First-principles data

At the PBE+U level, CdI2-type VCl2 (P-3m1) shows a lattice constant a of 3.659 Å and a lattice constant c of 6.790 Å. Measurements on it find a = 3.601, c = 5.835 Å (CdI2 type). At the LDA level, orthorhombic LiMgVO₄ (Cmcm, orthorhombic) shows a lattice constant a of 5.542 Å, a lattice constant b of 8.459 Å and a lattice constant c of 6.126 Å. Measurements on LiMgVO4 (Cmcm) find a = 5.628, b = 8.612, c = 6.238 Å (293 K, diffraction, on the paper's own axes). According to OFR2, D022 VPt3 (I4/mmm) has a lattice constant a of 3.842 Å and a lattice constant c of 7.862 Å. In experiments on it, a = 3.86 Å (TiAl3 type (DO22)). According to HSE, L12 TmPt₃ has a lattice constant a of 4.049 Å. In experiments on it, a = 4.04 Å (X-ray powder diffraction). According to optB88-vdW, γ-silver tungstate (Fd3̄m, cubic) has a lattice constant a of 9.404 Å. When it is measured, a = 9.35 Å (powder). According to B3LYP, berthierite (FeSb₂S₄) has a lattice constant a of 12.088 Å, a lattice constant b of 3.807 Å and a lattice constant c of 15.818 Å. When it is measured, a = 11.385, b = 3.765, c = 14.147 Å (orthorhombic berthierite, Pnma setting, powder XRD, on the paper's own axes). According to rev-vdW-DF2, tetragonal Ru₂Ge₃ has a lattice constant a of 5.753 Å and a lattice constant c of 9.317 Å. As measured, it has a = 5.709 Å (tetragonal Ru2Si3 type, x-ray diffraction). At the HSEsol level, B2 ScPt shows a lattice constant a of 3.259 Å. As measured, it has a = 3.268 Å. According to revPBE+D3, orthorhombic Ag₂VI₃O₁₁ (Pbca, orthorhombic) has a lattice constant a of 7.134 Å, a lattice constant b of 35.163 Å and a lattice constant c of 7.785 Å. According to vdW-DF-cx, orthorhombic Ba₃P₃O₁₀Cl (Pca2₁, orthorhombic) has a lattice constant a of 14.173 Å, a lattice constant b of 5.560 Å and a lattice constant c of 14.170 Å. Measurements on it find a = 14.277, b = 5.597, c = 14.159 Å (293 K, diffraction, on the paper's own axes). According to HSEsol, alpha-cesium chloride has a lattice constant a of 4.073 Å. As measured, it has a = 4.123 Å (CsCl type, 298 K). At the vdW-DF-cx level, orthorhombic NaGe₃P₃ (Pmc2₁, orthorhombic) shows a lattice constant a of 3.624 Å, a lattice constant b of 8.369 Å and a lattice constant c of 10.326 Å. As measured, it has a = 3.628, b = 8.407, c = 10.332 Å (93 K, diffraction, on the paper's own axes). At the r²SCAN level, orthorhombic LaRh (Cmcm, orthorhombic) shows a lattice constant a of 3.978 Å, a lattice constant b of 11.490 Å and a lattice constant c of 4.151 Å. According to PBE+U, hexagonal Yb₂Ni₁₂P₇ (P6̄, hexagonal) has a lattice constant a of 9.114 Å and a lattice constant c of 3.733 Å. In the lab, Yb2Ni12P7 (P-6) shows a = 9.051, c = 3.658 Å (diffraction). According to AM05, triclinic Na₂Be₄(B₂O₅)(BO₃)₂ (P1, triclinic) has a lattice constant a of 8.867 Å, a lattice constant b of 12.871 Å, a lattice constant c of 15.315 Å, a cell angle α of 89.98 degrees, a cell angle β of 89.97 degrees and a cell angle γ of 69.80 degrees. According to revPBE+D3, wurtzite magnesium telluride has a lattice constant a of 4.516 Å and a lattice constant c of 7.344 Å. In the lab, it shows a = 4.54, c = 7.395 Å. According to r²SCAN, cubic silicon diarsenide has a lattice constant a of 6.055 Å. Experimentally, it has a = 6.023 Å (diffraction). At the LDA level, rhombohedral bismuth shows a lattice constant a of 4.493 Å and a lattice constant c of 11.491 Å. Experiment gives it a = 4.546, c = 11.862 Å (hexagonal axes, 298 K, asymmetric X-ray film method). At the HSE06+D3 level, monoclinic zinc diarsenide shows a lattice constant a of 9.188 Å, a lattice constant b of 7.604 Å, a lattice constant c of 7.928 Å and a cell angle β of 102.45 degrees. In experiments on it, a = 9.287, b = 7.691, c = 8.01 Å (X-ray diffraction, on the paper's own axes). At the GGA-PBEsol level, α-dibismuth trimolybdenum dodecaoxide shows a lattice constant a of 7.697 Å, a lattice constant c of 11.887 Å and a cell angle β of 114.57 degrees. At the r²SCAN+rVV10 level, tetragonal TlS (I4/mcm) shows a lattice constant a of 7.761 Å and a lattice constant c of 6.855 Å. As measured, TlS (I4/mcm) has a = 7.79, c = 6.79 Å (tetragonal). According to revPBE+D3, GdN (Fm-3m) has a lattice constant a of 4.926 Å. As measured, it has a = 4.986 Å (298 K). According to vdW-DF-cx, zinc-blende mercury telluride has a lattice constant a of 6.538 Å. As measured, it has a = 6.46 Å (sphalerite, 298 K). According to HSE06+D3, Mg2Cu (Fddd) has a lattice constant a of 5.152 Å, a lattice constant b of 8.840 Å and a lattice constant c of 17.860 Å. Measurements on Mg2Cu (Fddd) find a = 9.07 Å (oF48, on the paper's own axes).